DFT results

formula & symmetry & case & method & remark & result & measured \\
\hline
PbF4 & - & atomically thin sheet & LDA & - & m_e* 1.07 mₑ & - \\
Ca3CoVO6 & C2/c & - & PBE+U & - & cell volume per atom 12.1 Å3/atom & - \\
RbSb2 & C2/m & - & r2SCAN & - & lattice parameter a 14.08 Å; unit cell dimension b 4.203 Å; cell parameter along the c axis 8.717 Å; crystallographic density D_x 4.388 g/cc; mean distance to the closest neighbouring atom 3.177 Å; lattice parameter β (conventional cell) 105.2 ° & a = 14.03, b = 4.14, c = 8.557 Å (single crystal, single-crystal X-ray diffraction, on the paper's own axes) \\
MnFePd & P3m1, #156 & - & PBE & not the ground state & net spin moment 2.28 μB/atom & - \\